DFT results

formula, symmetry, system, theory, result, measured
TaCo4Ir, F-43m, 193Ir Mössbauer parameters, DFT (r2SCAN), Ir isomer shift δ (vs. Ir metal) 0.20 mm/s; quadrupole splitting (QS) at the Ir site 0.00 mm/s, -
La5Pt2, C2/c, -, DFT (r2SCAN), ρλ along the worst axis 33.8 ×10⁻¹⁶ Ω m²; spin polarisation of the current 10 %, -
hexagonal phosphoric anhydride, R3c, -, r²SCAN+rVV10, minimum P–O interatomic distance 1.44 angstrom, -
BaIr6Al12, R-3m, -, DFT (r2SCAN), calculated bandgap 0.00 eV, -
Sr2Sc2Bi2P, I4/mmm, -, r²SCAN+rVV10, magnitude of the Sc quadrupole coupling constant 49.8 MHz; highest zero-field quadrupole resonance frequency of the Sc nuclei 10.6 MHz; EFG V_zz (Bi) -4.20 ×10²¹ V/m²; electric field gradient asymmetry η at the bismuth nucleus 0.00; magnitude of the Bi quadrupole coupling constant 42.8 MHz; highest zero-field quadrupole resonance frequency of the Bi nuclei 7.14 MHz, -
divanadium pentoxide, Pbam, -, hybrid DFT (HSE06), calculated minimum direct band gap 2.71 eV; calculated band gap in the presence of spin-orbit coupling 2.64 eV, "V2O5 (Pmmn): smallest direct gap 2.3 eV (powder, diffuse reflectance), band gap 2.23 eV"
RbAg2ZnF8, P-1, -, DFT (r2SCAN), Ag local moment 0.28 μB, -
FrZnBi, P-6m2, -, r²SCAN+rVV10, N(E_F) 0.021 per eV per atom, -
Ca2Pd12Si7, P-3, -, DFT (r2SCAN), spectral reflectance R(λ) at 450 nm 51 %; spectral reflectance R(λ) at 550 nm 51 %; spectral reflectance R(λ) at 633 nm 56 %; spectral reflectance R(λ) at 650 nm 57 %, -
L21 Ni2ZrIn, -, -, DFT (r2SCAN), unscreened Drude plasma frequency ħω_p 4.21 eV; lowest volume plasmon energy E_p 13.94 eV; solar absorptance of an opaque sample 48 %; T_lum (film thickness 10 nm) 34 %; mean imaginary dielectric constant ε₂ due to interband transitions at wavelengths of 800 to 2500 nm 27, -
MgTi2Fe8Ga, R3m, -, DFT (r2SCAN), magnetization M 1.17 μB per atom, -
K2TaTe3O12, R-3m, -, DFT (r2SCAN), Te 5p orbital occupancy per atom 1.2; DOS-weighted average of E − E_F over occupied Te 5p states -8.29 eV; O 2p orbital occupancy per atom 4.9; DOS-weighted average of E − E_F over occupied O 2p states -5.04 eV, -
Ir3Cu, C2/m, -, DFT (r2SCAN), "abs. cross section per particle volume (small sphere in water, 400–700 nm) 8.4 μm²/μm³; abs. cross section per particle volume (small sphere in water, 700–1350 nm) 1.9 μm²/μm³", -
Ba6AgTe2I3, C2/m, -, r²SCAN+rVV10, Ag 4d PDOS at E_F (states/eV/Ag atom) 0.036; Ba 5d PDOS at E_F (states/eV/Ba atom) 0.53; Te 5s PDOS at E_F (states/eV/Te atom) 0.002; Te 5p PDOS at E_F (states/eV/Te atom) 0.038; I 5p PDOS at E_F (states/eV/I atom) 0.020, -
HfTa5B4, P4/m, -, DFT (r2SCAN), "abs. cross section per particle volume (small sphere in water, 400–700 nm) 12 μm²/μm³; abs. cross section per particle volume (small sphere in water, 700–1350 nm) 6.4 μm²/μm³", -
La2CoB10, Pbam, -, DFT (r2SCAN), ρλ along the worst axis 33.2 ×10⁻¹⁶ Ω m², -
FeGeOS, P212121, -, DFT (r2SCAN), compression modulus 48 GPa, -
BaCaPd2Zn2, P-3m1, -, DFT (r2SCAN), magnitude of the Ca quadrupole coupling constant 0.076 MHz; highest zero-field quadrupole resonance frequency of the Ca nuclei 0.016 MHz; EFG V_zz (Pd) 4.05 ×10²¹ V/m²; electric field gradient asymmetry η at the palladium nucleus 0.00; magnitude of the Pd quadrupole coupling constant 64.7 MHz; highest zero-field quadrupole resonance frequency of the Pd nuclei 19.4 MHz, -
Y5IrIn2, Pnma, -, DFT (r2SCAN), volume per atom 27.3 Å3/atom, -
SrLa2Co3O9, C2/c, -, r²SCAN+U, volume per atom 11.7 Å3/atom, -
magnesium telluride, P63/mmc, -, r²SCAN+rVV10, EFG V_zz (Mg) -0.065 ×10²¹ V/m²; electric field gradient asymmetry η at the magnesium nucleus 0.00; magnitude of the Mg quadrupole coupling constant 0.314 MHz; highest zero-field quadrupole resonance frequency of the Mg nuclei 0.094 MHz, -
PtTe2, P-3m1, -, r²SCAN+rVV10, imaginary dielectric function ε_2 (interband only) at 3 eV 11; imaginary dielectric function ε_2 (interband only) at 5 eV 6.2, -
Na5CuO2Se, P4/mmm, -, DFT (r2SCAN), calculated minimum direct band gap 2.07 eV, -
Sc3Hf3NbN8, R-3m, -, DFT (r2SCAN), N(E_F) 0.16 per eV per atom, -
sigma-phase Ta2Al, -, -, DFT (r2SCAN), modulus of rigidity (G) 107 GPa; elastic modulus 268 GPa; Poisson's ratio ν 0.26; ρ_calc 12.7 g/cm³; bulk modulus of elasticity 185 GPa; universal anisotropy index A^U 0.07, density 12.774 g/cm³ (X-ray)
BaSr2SnN, P4/mmm, -, r²SCAN+rVV10, "unscreened Drude plasma frequency ħω_p 3.00 eV; minimum principal-axis bare plasma energy ħω_p,min 2.67 eV; lowest volume plasmon energy E_p 1.41 eV; optical transparency window width ΔE above the plasmon 0.00 eV; solar absorptance of an opaque sample 65 %; T_lum (film thickness 10 nm) 57 %", -
Ba2RhPdGe, P4/nmm, -, DFT (r2SCAN), "unscreened Drude plasma frequency ħω_p 2.27 eV; minimum principal-axis bare plasma energy ħω_p,min 1.24 eV; lowest volume plasmon energy E_p 8.99 eV; solar absorptance of an opaque sample 55 %; T_lum (film thickness 10 nm) 38 %; bandwidth of hyperbolic dispersion 0.00 eV", -
CaGe2O5, Pbam, -, r²SCAN shifted to the HSE06 gap, long-wavelength refractive index 1.86; ion-clamped dielectric constant 3.44; n at 589 nm 1.88; optical anisotropy Δn in the long-wavelength limit 0.068; optical anisotropy Δn (589 nm) 0.073; V-number 51, -
Mg6Sn2Ge, Immm, -, DFT (r2SCAN), pressure coefficient of the band gap dE_g/dP -10.8 meV/GPa; calculated V(dE_g/dV) 0.53 eV; calculated V(∂E_g^dir/∂V) -0.06 eV; bulk modulus of elasticity 48.9 GPa, -
KTlPdBr6, C2, -, r²SCAN+rVV10, K 3p orbital occupancy per atom 6.0; centroid of the occupied K 3p PDOS (E_VBM = 0) -12.68 eV; Tl 6s orbital occupancy per atom 1.2; centroid of the occupied Tl 6s PDOS (E_VBM = 0) -6.13 eV; Tl 6p orbital occupancy per atom 1.4; Pd 4d orbital occupancy per atom 8.9, -
ZnMnO2, I-42d, -, r²SCAN+U, magnitude of the Mn quadrupole coupling constant 8.10 MHz; highest zero-field quadrupole resonance frequency of the Mn nuclei 2.43 MHz; EFG V_zz (O) 1.94 ×10²¹ V/m²; electric field gradient asymmetry η at the oxygen nucleus 0.96; magnitude of the O quadrupole coupling constant 1.20 MHz; highest zero-field quadrupole resonance frequency of the O nuclei 0.320 MHz, -
CrCo7, P-6m2, -, DFT (r2SCAN), avg. Bader charge (Cr) 0.74 e; avg. Bader charge (Co) -0.11 e, -